Calculated properties

Task: estimate the DFT (PBEsol) result for tetragonal Ge₂HfSnO₆ (space group #123) (remark: without LO-TO splitting).
Answer: highest optical phonon frequency at Γ 819 cm⁻¹

Task: estimate the rVV10 result for trigonal Hf₃S₄Se₂ (space group #164).
Answer: hole conductivity effective mass (directional harmonic mean) 0.317 m_e

Task: estimate the DFT (PBEsol) result for rhombohedral ordered Sn₀.₂₅Si₀.₇₅ (space group #160) (+1.5% uniaxial strain along [11-20]) (remark: without LO-TO splitting).
Answer: highest optical phonon frequency at Γ 463 cm⁻¹

Q: What does MACE-MPA-0 (machine-learned potential) give for rhombohedral Fe₂Zr₂AsI (space group #160)?
A: The isotropic shear modulus μ (Hill approximation) is 59.65 GPa, the modulus of elasticity (Hill average) is 156.6 GPa, the elastic stiffness constant C11 is 218.7 GPa, the elastic stiffness constant C12 is 107.6 GPa, the elastic stiffness constant C13 is 94.95 GPa and the elastic stiffness constant C33 is 218.8 GPa.

Task: estimate the DFT (PBE) result for Mn3Ge (space group P63/mmc).
Answer: magnetic moment 1.21 μ_B/atom
In the lab, Mn3Ge (D0_22, I4/mmm) shows a saturation moment per atom of 0.23 μB (298 K, composition Mn3.4Ge).

Q: What does PET-OMat-S (machine-learned potential) give for IrCo (space group R-3m) (+2.4% uniaxial strain along [11-20])?
A: The strain energy is 8.279 meV/atom and the uniaxial tensile stress (negative in compression) is 8.296 GPa.

Task: estimate the DFT (LDA) result for monoclinic magnesium metasilicate (MgSiO₃) (space group #12) (+3% biaxial strain in the (100) plane, other dimensions held).
Answer: lowest zone-center optical phonon frequency (negative if imaginary) 157.1 cm⁻¹

Task: estimate the PBE+D3 result for InTe (space group C2/m) (remark: doubtful: it relaxed to a cell whose proportions differ from the given one's by over 8%).
Answer: volume 33.3 A^3/atom
When InTe (Fm-3m) is measured, the volume is 29.22 Å³/atom (diffraction).

Q: What does DFT (LDA) give for cubic YAgCs₂Cl₆ (space group #225) (-1% biaxial strain in the (001) plane)?
A: The volume is 27.7 A^3/atom.

Task: estimate the DFT (PBE) result for NaBi (space group P4/mmm) (at 0.5 GPa).
Answer: electronic density of states near the Fermi level (within about 0.2 eV) 0.352 states/eV per atom and ⟨v_F⟩ 10.79 10⁵ m/s

Task: estimate the DFT (PBE) result for HfZrGe2O8 (space group C2/m) (+1% uniaxial strain along [010]).
Answer: effective mass of electrons 0.34 m_e

Task: estimate the PBE0 result for monoclinic Cr₃KO₈ (space group #12) (spins ferromagnetic).
Answer: theoretical energy gap 3.28 eV